First-principles data

crystal; symmetry; system; theory; remark; result; measured
Sn2CoFeCu; Pmma; -; DFT-r2SCAN; -; computed band gap 0.00 eV; -
MnSn2; I4/mcm; -; DFT-r2SCAN; -; atomic volume 20.9 Å3/atom; volume 19.94 Å³/atom (157 K, diffraction)
BiAt; C2/m; substitutional Pb on the Bi site (Pb_Bi) (5-fold site), 1/12 substitution; r2SCAN+D3(BJ); doubtful: the moment doesn't fit the electron count, so bands are partly filled on this k-mesh; "computed widest band gap in the vicinity of the Fermi level 0.292 eV; computed E_gap (HOMO-LUMO) 0.000 eV"; -
PbClI; P3m1; sheet, 4 layers; DFT-HSE06; -; computed band gap 3.22 eV; -
NiPd2Sc3 (10-10) surface; P-3m1; film thickness 3.9 Å; SG4; doubtful: it includes the strain energy of another functional's geometry; specific surface energy 1.59 J m-2; -
NiPt5Ge3; Cm; -; DFT-HSE06; -; D(E) averaged from about 0.4 eV below to about 0.4 eV above E_F 0.189 states/eV per atom; -
La2Zr3Zn2; R3m; (11-20) surface, 10.2 Å film; MACE-MPA-0 (machine-learned potential); -; specific surface energy 0.99 J m-2; -
ZrLaAs; P4/nmm; -; DFT-PBEsol; -; computed band gap 0.00 eV; -
CuNiYMg; F-43m; substitutional In on the Mg site (In_Mg), 1/8 substitution; DFT-r2SCAN; -; "lattice parameter along the a axis 6.531 Å; mean dopant–neighbour distance over the 8 closest atoms 2.835 Å; relative change in volume per atom 0.140 %"; -
Y6BSe3S2 (010) surface; C2/m; film thickness 11.7 Å; MVS; -; D(E) averaged from about 0.2 eV below to about 0.2 eV above E_F 0.437 states/eV per atom; -
MgTb; Pm-3m; -; MACE-MPA-0 (machine-learned potential); -; E_f -0.09 eV atom⁻¹; -
SnCdPSb; I212121; substitutional Pb on the Sn site (Pb_Sn), 1/8 substitution; DFT-r2SCAN; -; "lattice parameter along the a axis 6.176 Å; lattice constant b 6.309 Å; length of lattice vector c 12.38 Å; mean dopant–neighbour distance over the 4 closest atoms 2.770 Å; relative change in volume per atom 0.720 %"; -